Crystal & Space group & System & experiment & Theory & Atomic volume [Å3/atom] \\
\hline
C1 Mo1 N3 Ta1 V2 & P3m1 & (0001) biaxial strain, ε = -2.4% & - & r2SCAN & 9.3 \\
Pd & Fm-3m & - & volume 14.71 Å³/atom (diffraction) & PBE & 15.3 \\
C1 Ru3 Zr1 & Pm-3m & under 2 GPa & - & PBE & 13.7 \\
Cs1 Cu1 N2 V1 & P-4m2 & - & - & PBEsol & 16.5 \\
Al1 In1 O3 & R3c & (11-20) biaxial strain, ε = +0.5% & - & PBEsol & 10.3 \\
layered perovskite Sr2TiO4 & - & (110) biaxial strain, ε = +2% & unstrained Sr2TiO4 (I4/mmm): volume 13.58 Å³/atom (diffraction) & PBE & 14.3 \\
Co1 P1 W1 & Pnma & (001) biaxial strain, ε = +1.5% & - & WC & 12.2 \\
WO3 & P4/nmm & - & volume 13.83 Å³/atom (diffraction) & PBE & 14.1 \\
Nb1 S1 Te1 & P-6m2 & - & - & rev-vdW-DF2 & 22.5 \\
V2MoRu & Fm-3m & - & - & r2SCAN & 13.8 \\
413 MAX phase Ti4AlN3 & - & - & volume 11.33 Å³/atom (diffraction) & SevenNet-l3i5 (machine-learned potential) & 11.4 \\
K1 Li1 Nb2 Se4 & P-3m1 & +2% axial strain in the [11-20] direction & - & PBEsol & 20.1 \\